Calculations on orthorhombic Cu17Mg7O24 [Pmm2, #25] with DFT (r2SCAN) yield a first-order pressure coefficient of the electronic gap of -14.5 meV/GPa, a theoretical volume deformation potential of the band gap aV of 1.45 eV, a logarithmic volume derivative of the magnetic moment of 0.08 and a bulk modulus of elasticity of 99.7 GPa. With r²SCAN+rVV10, we obtain for hexagonal KRbTe2 [P-62m, #189] a first-order pressure coefficient of the electronic gap of -85.8 meV/GPa, a theoretical volume deformation potential of the band gap aV of 1.28 eV, a theoretical V(∂Eg^dir/∂V) of 0.73 eV and a bulk modulus of elasticity of 14.9 GPa. With r²SCAN+rVV10, we obtain for Ba3TiS5 [I4/mcm] a first-order pressure coefficient of the electronic gap of -32.5 meV/GPa, a theoretical volume deformation potential of the band gap aV of 1.43 eV, a theoretical V(∂Eg^dir/∂V) of 1.43 eV and a bulk modulus of elasticity of 44.1 GPa. Calculations on orthorhombic caesium hypophosphite (CsH2PO2) [Pnma, #62] with DFT (r2SCAN) yield a first-order pressure coefficient of the electronic gap of 112 meV/GPa, a theoretical volume deformation potential of the band gap aV of -1.18 eV, a theoretical V(∂Eg^dir/∂V) of -1.45 eV and a bulk modulus of elasticity of 10.6 GPa. Calculations on monoclinic OsPS [P2_1/c, #14] with DFT (r2SCAN) yield a first-order pressure coefficient of the electronic gap of 0.9 meV/GPa, a theoretical volume deformation potential of the band gap aV of -0.19 eV, a theoretical V(∂Eg^dir/∂V) of -1.79 eV and a bulk modulus of elasticity of 206 GPa. Calculations on tetragonal BaBiFSe2 [P4/nmm, #129] with r²SCAN+rVV10 yield a first-order pressure coefficient of the electronic gap of -35.9 meV/GPa, a theoretical volume deformation potential of the band gap aV of 1.75 eV, a theoretical V(∂Eg^dir/∂V) of 1.68 eV and a bulk modulus of elasticity of 48.8 GPa. Calculations on monoclinic Ag5F8Sc [C2, #5] with DFT (r2SCAN) yield a first-order pressure coefficient of the electronic gap of -16.6 meV/GPa, a theoretical volume deformation potential of the band gap aV of 0.94 eV, a theoretical V(∂Eg^dir/∂V) of 1.98 eV and a bulk modulus of elasticity of 56.4 GPa. With DFT (r2SCAN), we obtain for SrCa2MoO6 [P21/c] a first-order pressure coefficient of the electronic gap of 10.7 meV/GPa, a theoretical volume deformation potential of the band gap aV of -1.17 eV, a theoretical V(∂Eg^dir/∂V) of -2.13 eV and a bulk modulus of elasticity of 110 GPa. With r²SCAN+U, we obtain for monoclinic tripotassium hexafluorocobaltate (K3CoF6) [C2/m, #12] a first-order pressure coefficient of the electronic gap of 3.1 meV/GPa, a theoretical volume deformation potential of the band gap aV of -0.13 eV, a theoretical V(∂Eg^dir/∂V) of -0.10 eV, a logarithmic volume derivative of the magnetic moment of 0.01 and a bulk modulus of elasticity of 40.9 GPa. With r²SCAN+U, we obtain for Rb2Mn(SO4)2·6H2O [P21/c] a first-order pressure coefficient of the electronic gap of 4.0 meV/GPa, a theoretical volume deformation potential of the band gap aV of -0.10 eV, a theoretical V(∂Eg^dir/∂V) of -0.18 eV, a logarithmic volume derivative of the magnetic moment of 0.00 and a bulk modulus of elasticity of 24.8 GPa. Calculations on rhombohedral CoO6Rh2Ti [R3, #146] with r²SCAN+U yield a first-order pressure coefficient of the electronic gap of 6.1 meV/GPa, a theoretical volume deformation potential of the band gap aV of -1.35 eV, a theoretical V(∂Eg^dir/∂V) of -1.89 eV, a logarithmic volume derivative of the magnetic moment of -0.01 and a bulk modulus of elasticity of 223 GPa. Calculations on orthorhombic BaGeO4Sr [P2_12_12_1, #19] with DFT (r2SCAN) yield a first-order pressure coefficient of the electronic gap of 76.2 meV/GPa, a theoretical volume deformation potential of the band gap aV of -6.07 eV, a theoretical V(∂Eg^dir/∂V) of -6.20 eV and a bulk modulus of elasticity of 79.6 GPa. Calculations on triclinic C12H12CdN12 [P-1, #2] with r²SCAN+rVV10 yield a first-order pressure coefficient of the electronic gap of -116 meV/GPa, a theoretical volume deformation potential of the band gap aV of 1.24 eV, a theoretical V(∂Eg^dir/∂V) of 0.95 eV and a bulk modulus of elasticity of 10.6 GPa. Calculations on monoclinic Ca2O5Te [C2/c, #15] with DFT (r2SCAN) yield a first-order pressure coefficient of the electronic gap of 50.4 meV/GPa, a theoretical volume deformation potential of the band gap aV of -6.04 eV, a theoretical V(∂Eg^dir/∂V) of -6.38 eV and a bulk modulus of elasticity of 120 GPa. With r²SCAN+rVV10, we obtain for C10H13NO2S [P-1] a first-order pressure coefficient of the electronic gap of -7.5 meV/GPa, a theoretical volume deformation potential of the band gap aV of 0.08 eV, a theoretical V(∂Eg^dir/∂V) of -0.01 eV and a bulk modulus of elasticity of 10.2 GPa. With r²SCAN+U, we obtain for hexagonal indium manganite (MnInO3) [P6_3/mmc, #194] a first-order pressure coefficient of the electronic gap of 15.2 meV/GPa, a theoretical volume deformation potential of the band gap aV of -2.87 eV, a theoretical V(∂Eg^dir/∂V) of -3.66 eV, a logarithmic volume derivative of the magnetic moment of 0.34 and a bulk modulus of elasticity of 189 GPa. With r²SCAN+rVV10, we obtain for monoclinic Ag2HgSSe3Sn [Cm, #8] a first-order pressure coefficient of the electronic gap of 71.4 meV/GPa, a theoretical volume deformation potential of the band gap aV of -2.97 eV, a theoretical V(∂Eg^dir/∂V) of -2.97 eV and a bulk modulus of elasticity of 41.6 GPa. With DFT (r2SCAN), we obtain for scheelite europium(III) vanadate a first-order pressure coefficient of the electronic gap of 28.7 meV/GPa, a theoretical volume deformation potential of the band gap aV of -3.96 eV, a theoretical V(∂Eg^dir/∂V) of -3.60 eV, a logarithmic volume derivative of the magnetic moment of 0.19 and a bulk modulus of elasticity of 138 GPa. When it is measured, the bulk modulus is 135 GPa (powder, high-pressure XRD in methanol-ethanol-water). Calculations on orthorhombic BaO11V6 [Cmcm, #63] with r²SCAN+U yield a first-order pressure coefficient of the electronic gap of -13.3 meV/GPa, a theoretical volume deformation potential of the band gap aV of 2.49 eV, a theoretical V(∂Eg^dir/∂V) of 2.49 eV, a logarithmic volume derivative of the magnetic moment of 0.18 and a bulk modulus of elasticity of 187 GPa. Calculations on triclinic C17H21N [P-1, #2] with r²SCAN+rVV10 yield a first-order pressure coefficient of the electronic gap of -151 meV/GPa, a theoretical volume deformation potential of the band gap aV of 1.60 eV, a theoretical V(∂Eg^dir/∂V) of 1.54 eV and a bulk modulus of elasticity of 10.6 GPa. With DFT (r2SCAN), we obtain for tetragonal MgSe4Zn3 [I-42m, #121] a first-order pressure coefficient of the electronic gap of 70.2 meV/GPa, a theoretical volume deformation potential of the band gap aV of -4.27 eV, a theoretical V(∂Eg^dir/∂V) of -4.27 eV and a bulk modulus of elasticity of 60.8 GPa. Calculations on monoclinic Co3(PO4)2·H2O [P2_1/c, #14] with r²SCAN+U yield a first-order pressure coefficient of the electronic gap of -47.0 meV/GPa, a theoretical volume deformation potential of the band gap aV of 3.36 eV, a theoretical V(∂Eg^dir/∂V) of 3.61 eV, a logarithmic volume derivative of the magnetic moment of 0.06 and a bulk modulus of elasticity of 71.4 GPa. Calculations on CaTi2O2(PO4)2 [Fdd2] with DFT (r2SCAN) yield a first-order pressure coefficient of the electronic gap of -26.3 meV/GPa, a theoretical volume deformation potential of the band gap aV of 3.10 eV, a theoretical V(∂Eg^dir/∂V) of 3.10 eV and a bulk modulus of elasticity of 118 GPa. With r²SCAN+U, we obtain for monoclinic Co2O7PV [Cm, #8] a first-order pressure coefficient of the electronic gap of -27.7 meV/GPa, a theoretical volume deformation potential of the band gap aV of 3.47 eV, a theoretical V(∂Eg^dir/∂V) of 3.14 eV, a logarithmic volume derivative of the magnetic moment of -0.01 and a bulk modulus of elasticity of 125 GPa.